First-principles data

crystal, symmetry, case, functional, remark, volume per atom [A^3/atom], observed
ordered AlSeCl0.5Br0.5, "Pmm2, #25", "(001) biaxial strain, ε = +2.4%", PBE+D3(BJ), -, 23, -
Co1 Nd2 O4, "Fmmm, #69", -, GGA-PBEsol, not the ground state, 12, -
Ag5InSn2, Pmm2, -, PET-OMAD-S (machine-learned potential), -, 19, -
β-quartz germanium dioxide, -, -, r2SCAN meta-GGA, -, 16, GeO2 (P42/mnm): volume 9.22 Å³/atom (diffraction)
AgCu2Sn, F-43m, -, optB88-vdW, -, 17, -
La6ZnInC2, P4/mmm, -, GGA-PBEsol, -, 27, -
Ge1 Se3 Zn2, "P3m1, #156", -, DFT-LDA, -, 24, -
Ge2 N4 Si1, "Cc, #9", "(010) biaxial strain, ε = -3%", SevenNet-0 (machine-learned potential), -, 10, -
ferric oxide, "R-3c, #167", "(0001) biaxial strain, ε = -1.5%", rigid-ion Morse (force field), -, 9, "unstrained Fe2O3 (C2/c): volume 10.07 Å³/atom (293 K, diffraction)"
GeSi3O8, Pmmm, +0.8% biaxial strain in the (001) plane, vdW-DF-cx, -, 9, -
Co2 Cu1, "P-3m1, #164", -, MACE-MPA-0 (machine-learned potential), -, 11, -
Ca3 Ga1, "Fm-3m, #225", -, DFT-LDA, -, 28, -
magnesium oxide, "P4_2/mnm, #136", -, PBE+D3(BJ), -, 13, "MgO (Fm-3m): volume 9.33 Å³/atom (298 K, diffraction)"
Co1 Pt1 Ru1 Ta1, "P4mm, #99", -, PET-OMat-S (machine-learned potential), -, 15, -
lutetium tantalate, "Pc, #7", -, GGA-PBEsol, -, 12, LuTaO4 (P2/c): volume 11.92 Å³/atom (diffraction)
TiNi2AuZn2, P4mm, -, PET-OMAD-S (machine-learned potential), -, 13, -
TiAu, Pmma, at 9 GPa, CHGNet 0.3.0 (machine-learned potential), -, 16, TiAu (Pm-3m) at ambient pressure: volume 17.23 Å³/atom (diffraction)
rock-salt YSb, Fm-3m, -, GGA-PBE, -, 30, volume 29.28 Å³/atom (diffraction)
Au1 Pt1, "P4/mmm, #123", "(110) biaxial strain, ε = +1%", PET-OMAD-S (machine-learned potential), -, 16, -
O6 Si2 Ti1, "C2, #5", under uniaxial strain of -3.6% in the [010] direction, rigid-ion Morse (force field), -, 14, -
LiInHf2O6, Pmm2, -, GGA-PBEsol, -, 14, -
ordered In0.2Ga0.8P0.2Sb0.8, "R3m, #160", "(10-10) biaxial strain, ε = +1%", GGA-PBEsol, -, 28, -
Co5Pd3, P-6m2, -0.5% uniaxial strain along [0001], MACE-MPA-0 (machine-learned potential), -, 13, -
C4 Cr4 Pr1, "P4_2/n, #86", -, GGA-PBE, -, 11, -